First-principles data

Within HSE06, RbKPdBr₄ (Pmmm) is found to have a calculated band gap of 2.73 eV.
CaMg₅As₄ (P-3m1) (ε_biax = -1.5% in the (10-10) plane) was studied in HSE06, where its calculated band gap equals 1.53 eV.
Within rev-vdW-DF2, HfTi₂Zn (P4/mmm) is found to have a calculated band gap of 0.00 eV.
YCoIn₅ (P4/mmm) was studied in LDA, where its calculated band gap equals 0.00 eV.
Hf2Ge (I4/mcm) (-3% biaxial strain in the (001) plane, other dimensions held) was studied in r2SCAN+SOC, where its calculated band gap equals 0.00 eV. Measurements on unstrained Hf2Ge (I4/mcm) find a band gap of 0 eV (metallic, no gap).
CsKBr₂ (Fm-3m) (lattice parameters set to RbKBr₂ values) was studied in DD-RSH-CAM, where its calculated band gap equals 7.31 eV.
Ag₂GeTe₂S (Cmc2₁) (at a pressure of 2 GPa) was studied in B1WC, where its calculated band gap equals 0.82 eV.
ScTi₂Zn₆ (P6/mmm) was studied in AM05, where its calculated band gap equals 0.00 eV.
CsRbThPbS₄ (P2/m) was studied in HSE06, where its calculated band gap equals 2.62 eV.
Fr2WOCl5 (I4mm) (+3% biaxial strain in the (001) plane) was studied in HSE06, where its calculated band gap equals 0.00 eV.
CsRbMg₂As₂ (P4mm) was studied in r²SCAN, where its calculated band gap equals 1.62 eV.
Within r2SCANh, Cs₃Au₂Br (Immm) (at a pressure of 2 GPa) is found to have a calculated band gap of 3.13 eV.
Mg₂Pb₂SnS₅ (R3m) (at a pressure of 4 GPa) was studied in PBEsol, where its calculated band gap equals 0.00 eV.
Within DD-RSH-CAM, AgBSSe (I2₁2₁2₁) is found to have a calculated band gap of 2.95 eV.
Within HSE06, Li2PbF6 (P-31m) is found to have a calculated band gap of 5.56 eV.
Ba2AuSb (Fm-3m) (+1.5% biaxial strain in the (001) plane) was studied in HSE06, where its calculated band gap equals 0.94 eV.
Sc₂C (discandium carbide) (P-3m1) (ε_biax = +1% in the (0001) plane) was studied in MS-PBEl, where its calculated band gap equals 0.00 eV.
VRu₂Zn (P4/mmm) was studied in vdW-DF-cx, where its calculated band gap equals 0.00 eV.
MgZn₃Te₃Se (Amm2) was studied in optB88-vdW, where its calculated band gap equals 0.56 eV.
Within PBEsol, L12 PtPd₃ (Pm-3m) (ε_biax = -3% in the (001) plane) is found to have a calculated band gap of 0.00 eV.
Within evGW0@r2SCAN, Ba3NiO4 (I4/mmm) (on the lattice of Ba3PtO4) is found to have a calculated band gap of 2.70 eV.
Within LDA, InGa₃As₂Sb₂ (R3m) is found to have a calculated band gap of 0.00 eV.
Within PBEsol, CaAg₂SiS₄ (I222) is found to have a calculated band gap of 0.37 eV.
Within r²SCAN, SnSO (P2₁2₁2) (lattice parameters set to PbSO values) is found to have a calculated band gap of 0.00 eV.
Y₄PAsBi₂ (P2/m) was studied in HSE06, where its calculated band gap equals 0.00 eV.
Within SCAN+rVV10, Rb2SeCl4IBr (I4mm) (+1.2% biaxial strain in the (110) plane) is found to have a calculated band gap of 1.89 eV.
Within OFR2, SnPbTi₂O₆ (P4mm) is found to have a calculated band gap of 1.16 eV.
BaAg2Sb4 (Fddd) was studied in HSE06 (remark: doubtful: it relaxed to a cell whose proportions differ from the given one's by over 8%), where its calculated band gap equals 0.00 eV.
SrGaTaO₅ (C2/c) was studied in WC, where its calculated band gap equals 3.58 eV.
Ti₃In (Pm-3m) was studied in WC, where its calculated band gap equals 0.00 eV.
SrTiF6 (R-3m) (-2.25% biaxial strain in the (0001) plane, other dimensions held) was studied in HSE06, where its calculated band gap equals 6.54 eV.
SrPt₃Ga₄ (P4/mmm) was studied in WC, where its calculated band gap equals 0.00 eV.